Calculated properties

When Cs2MgCdBr6 (P-6m2) (2 + 2 superlattice) is calculated with vdW-DF-cx, the mean electron mass is 0.41 m_e.
We ran LDA on a sheet of titanium selenide (TiSe2) (bilayer, parallel stacking, Se over Se) (remark: doubtful) and found that its work function is 5.61 eV.
When a sheet of tungsten telluride (WTe2) is calculated with HSE (remark: doubtful: the step to a band edge, which was taken from another method's bands, may not hold here), the theoretical band gap is 1.63 eV.
We ran GGA-PBE on Na6ZnSn2 (C2/m) and found that its lattice constant a is 10.14 Å, its lattice constant b is 5.500 Å, its lattice constant c is 9.389 Å, its density is 2.824 g/cm³, its mean distance to the nearest neighbour is 3.008 Å and its β of the conventional cell is 98.32 °. Measurements on Na6ZnSn2 (C2/m) find a = 10.077, b = 5.473, c = 9.316 Å (single crystal, 293 K, single-crystal X-ray diffraction, on the paper's own axes).
We ran PBEsol+D3(BJ) on trigonal ordered In0.5Ga0.5Sb (P3m1) (2/2 SL) (remark: doubtful: it includes the strain energy of another functional's geometry) and found that its energy of formation is 0.00 eV/atom.
We ran PET-MAD-S 1.6 (machine-learned potential) on tetragonal ordered Ba0.5Sr0.5Cl2 (P4/mmm) (1/1 SL) and found that its volume is 30.7 Å³/atom.
When CdHgO2 (P4/nmm) (4 + 4 superlattice) is calculated with GGA-PBE (remark: doubtful), the density of states within about 0.4 eV of the Fermi level is 0.116 states/eV per atom.
When RbLiSe2 (P63/mmc) is calculated with PBE+D3(BJ) (remark: doubtful: it includes the strain energy of another functional's geometry), the energy of formation is -0.72 eV/atom.
When monoclinic Cd3ZnTeSSe2 (Pm) (1/1 SL) is calculated with mBJ (remark: doubtful: the cells may differ in a second way, such as a distortion that only some of them made, so their differences needn't come from the stated change), the hole mass (harmonic mean over directions) is 0.435 m_e.
We ran MACE-MPA-0 (machine-learned potential) on tetragonal WGeSi (I4mm) and found that its elastic constant C44 is 140.4 GPa and its highest zone-centre vibration of the computed cell is 302.0 cm⁻¹.
When orthorhombic Cd2SeSO8 (Amm2) (1/1 SL) is calculated with GGA-PBE, the mean distance from Se to its 4 nearest neighbours is 1.676 Å.
When trigonal AlGaB2P4 (P3m1) (1/1 SL) is calculated with PET-OMAD-S (machine-learned potential), the energy of formation is -0.19 eV/atom.
When monoclinic CoPtNi2 intermetallic (P2/m) is calculated with GGA-PBEsol, the theoretical band gap is 0.00 eV.
When a sheet of MoSeTe (2L, θ = 180°, Te atop Mo) is calculated with PBE+D3(BJ), the binding energy of the two layers is 0.580 J/m².
When orthorhombic Au2CuIn intermetallic (Pmmm) is calculated with GGA-PBE, the energy of formation is -0.08 eV/atom.
When hexagonal rubidium sodium lithium selenide (RbNaLi2Se4) (P-6m2) (1/1 SL) is calculated with GW (G₀W₀@PBE), the theoretical band gap is 1.66 eV.
When Co2Zn2O2TeSe (P3m1) (2 + 2 superlattice) is calculated with GGA-PBEsol, the net moment is 0.66 μB/atom.
We ran optB88-vdW on tetragonal strontium sulfide (SrS2) (I4/mmm) (remark: doubtful: it includes the strain energy of another functional's geometry) and found that its energy of formation is -1.55 eV/atom.
We ran PBEsol+D3 on tetragonal In4P2SbAs (P-4m2) (2/2 SL) and found that its volume is 28.1 Å³/atom.
When Mn2NiCuBiSb (Pmm2) (1 + 1 superlattice) is calculated with SevenNet-0 (machine-learned potential), the shear modulus (Hill average) is 22.38 GPa, the Young's modulus (Hill average) is 61.93 GPa and the highest zone-centre vibration of the computed cell is 202.0 cm⁻¹.
When tetragonal copper silver aluminum selenide (CuAgAl2Se4) (I-4) (1/1 SL) is calculated with GGA-PBE, the density is 4.740 g/cm³, the mean distance to the nearest neighbour is 2.458 Å, the lattice constant a is 5.818 Å, the lattice constant c is 11.20 Å, the mean distance from Cu to its 4 nearest neighbours is 2.464 Å and the mean distance from Ag to its 4 nearest neighbours is 2.641 Å.
When TiCoPtAl (Pmmm) is calculated with r²SCAN, the energy of formation is -0.68 eV/atom.
We ran LDA on a sheet of tin sulfide (SnS2) (180°-twisted bilayer, S-on-S stacking) and found that its binding energy of the two layers is 0.062 J/m².
When a sheet of indium telluride (InTe) (180°-twisted bilayer, Te-on-Te stacking) is calculated with PBE+D3(BJ), the lattice constant a is 4.299 Å, the mean distance to the nearest neighbour is 2.822 Å, the height between the outermost atoms is 15.27 Å and the spacing of the two layers' centres is 9.649 Å.